[SCAN+rVV10] MoB3 (R-3m, no. 166), (0001) biaxial strain, ε = +2.4%: mean atomic volume = 9 Å^3/atom
[DFT (PBEsol)] YCoAl2 (Cmcm, no. 63): mean atomic volume = 17 Å^3/atom
[PET-OMat-S (machine-learned potential)] Zr2WSi6 (C222, no. 21): mean atomic volume = 16 Å^3/atom
[DFT-LDA] SiC (Imm2, no. 44): mean atomic volume = 11 Å^3/atom; vs experimental value: SiC (51-layer polytype, R3m): volume = 10.34 Å³/atom (diffraction)
[HISS+SOC] Rb2InAsI6 (R3, no. 146), 1 GPa: mean atomic volume = 41 Å^3/atom
[CHGNet 0.3.0 (machine-learned potential)] Ca3SnSe4 (P4/mmm, no. 123), 2 GPa: mean atomic volume = 26 Å^3/atom
[PET-OMat-S (machine-learned potential)] Ga4Al3N7 (R3m, no. 160): mean atomic volume = 9 Å^3/atom
[HSE06 hybrid DFT] Rb2InBiI6 (R3), at 4 GPa: mean atomic volume = 39 Å^3/atom
[DFT (PBEsol)] delafossite CuInO2, -1.5% strain applied along the [11-20] axis: mean atomic volume = 14 Å^3/atom; vs experimental value: unstrained CuInO2 (R-3m): volume = 13.60 Å³/atom (diffraction)
[PET-OMat-S (machine-learned potential)] Mg4CoPt3Sb4 (P-43m, no. 215): mean atomic volume = 21 Å^3/atom
[BEEF-vdW] Ag2In (R3m): mean atomic volume = 21 Å^3/atom
[vdW-DF-C09] KSnH (P21/m, no. 11): mean atomic volume = 26 Å^3/atom
[Stillinger-Weber (force field)] ordered Cd0.25Zn0.5Hg0.25Se0.25Te0.75 (Cm, no. 8): mean atomic volume = 29 Å^3/atom
[SOGGA] Zr2TiAu (P4/mmm, no. 123): mean atomic volume = 19 Å^3/atom
[DFT-LDA] Nowotny–Juza LiZnP, 12 GPa: mean atomic volume = 13 Å^3/atom; vs experimental value: LiZnP (F-43m) at ambient pressure: volume = 16.08 Å³/atom (diffraction)
[HSE06 hybrid DFT] V5Cr (Cmmm, no. 65): mean atomic volume = 13 Å^3/atom